Calculated properties

Ca2CoTe3O9 (P-1)
functional: PBE+U
formation energy: -2.05 eV/atom

In6NP5 (C222)
functional: SevenNet-0 (machine-learned potential)
mean atomic volume: 24.3 Å^3/atom

PtRhO4 (Cmmm, orthorhombic)
functional: MACE-MPA-0 (machine-learned potential)
formation energy: -0.78 eV/atom

TiBr3, free-standing 2D crystal
functional: GGA-PBEsol
length of lattice vector a: 6.264 Å
mean nearest-neighbour (NN) spacing: 2.554 Å
geometric thickness (center to center of the outermost atoms): 2.997 Å
minimum first-shell coordination distance d_min of Br: 2.554 Å
longest Br–neighbour distance in the first coordination sphere: 2.554 Å

SnGeO2 (P4/nmm, tetragonal), (001) plane strained biaxially by +1.5%
functional: rev-vdW-DF2
remark: without LO-TO splitting
ω_max(Γ): 509 cm^-1

NaLi4F5 (I4/mmm, tetragonal), strained +2.25% in shear between [001] and [100]
functional: GGA-PBEsol
remark: doubtful
reciprocal of the direction-averaged inverse hole effective mass: 2.226 m0

NiRuWTi (P4mm, tetragonal)
functional: PET-OMat-S (machine-learned potential)
K0: 207 GPa

Mg4Te3S (Cm, monoclinic)
functional: GGA-PBEsol
reciprocal of the direction-averaged inverse hole effective mass: 0.495 m0

CoFe7 (P2/m, monoclinic), (100) plane strained biaxially by -0.8%
functional: MACE-MPA-0 (machine-learned potential)
elastic strain energy: 2.035 meV/atom
half-trace of the in-plane stress tensor (compression negative): -3.449 GPa

Ga2AsSb (P-4m2, tetragonal), same cell size and shape as In2AsSb
functional: GGA-PBEsol
remark: without LO-TO splitting
ω_max(Γ): 177 cm^-1

Al2NaKTe4 (I422, tetragonal), uniaxial strain ∥ [001]: +3%, transverse dimensions constant
functional: GGA-PBEsol
elastic strain energy: 5.594 meV/atom
uniaxial stress σ (positive in tension): 1.985 GPa

VTaO5 (I4mm, tetragonal)
functional: PBEsol+U
calculated Eg: 0.29 eV

rock-salt LiH
functional: GGA-PBE
length of lattice vector a: 3.998 Å
D_calc: 0.826 g/cm3
mean nearest-neighbour (NN) spacing: 1.999 Å
experiment: a = 4.1 Å, density = 0.78 g/cm³ (cubic, 298 K)

Ge-I
functional: SCAN
mean atomic volume: 23.0 Å^3/atom
experiment: volume = 22.64 Å³/atom (298 K, diffraction)

Al2SeS (R3m)
functional: DFT-LDA
reciprocal of the direction-averaged inverse hole effective mass: 0.459 m0

LuAlO3 (C2/m, monoclinic)
functional: GGA-PBE
average distance from the Al site to its 6 nearest neighbors: 2.188 Å

KCdSb (P4/nmm), -3% biaxial strain in the (001) plane, other dimensions held
functional: PET-MAD-S 1.6 (machine-learned potential)
elastic strain energy: 11.02 meV/atom
half-trace of the in-plane stress tensor (compression negative): -2.000 GPa

Fe2CoNi (Pmmm)
functional: MACE-MPA-0 (machine-learned potential)
mean atomic volume: 11.5 Å^3/atom

K2SbNbO6 (Fm-3m)
functional: GGA-PBE
lowest optical phonon frequency at Γ (imaginary shown as negative): 116.7 cm^-1

SnCu2O4 (Fd-3m, cubic)
functional: GGA-PBE
density of states N(E) averaged over approximately EF ± 0.4 eV: 0.574 states/eV per atom
spin polarization near EF: -75.83 %
max. atomic spin moment ms: 0.630 μ_B

Fe2Ca5As6 (Pbam, orthorhombic)
functional: GGA-PBE
calculated E_CBM − E_VBM over the mesh k-points only (may exceed the true Eg, taken as 0 if below 0.1 eV): 0.00 eV

TiZrO4 (Pnc2, orthorhombic)
functional: HSE
calculated Eg: 4.80 eV
experiment: TiZrO4 (alloy, Pbcn): band gap = 3.65 eV (diffuse reflectance at room temperature)

Cr2Bi2SrO7 (C2, monoclinic)
functional: r²SCAN
total magnetic moment per atom: 0.00 Bohr magnetons per atom

Fe2CoMnB2 (Fmm2)
functional: MACE-MPA-0 (machine-learned potential)
modulus of rigidity (Hill average): 147.0 GPa
Young's modulus E in the Hill approximation: 344.2 GPa
Poisson's ratio νH in the Hill approximation: 0.171
polycrystalline longitudinal sound velocity: 6.897 km/s
transverse sound velocity vt of the polycrystalline aggregate: 4.346 km/s
θD from the mean sound velocity: 690.1 K